Benchmark for YbBi2O4Cl (P4/mmm)

Net moment: measured: 0.225 μB (saturation moment per atom, tetragonal P4/mmm, powder, in a saturating field, 0.4 K, isothermal magnetization up to 70 kOe) | calculated: r²SCAN 0 μB/atom
Lattice constant a: measured: 3.827 Å (diffraction); 3.82 Å (tetragonal P4/mmm, 30 K, time-of-flight neutron powder diffraction) | calculated: GGA-PBE 3.899 Å; r²SCAN 3.861 Å
Lattice constant c: measured: 8.856 Å (diffraction); 8.817 Å (tetragonal P4/mmm, 30 K, time-of-flight neutron powder diffraction) | calculated: r²SCAN 8.898 Å; GGA-PBE 9.076 Å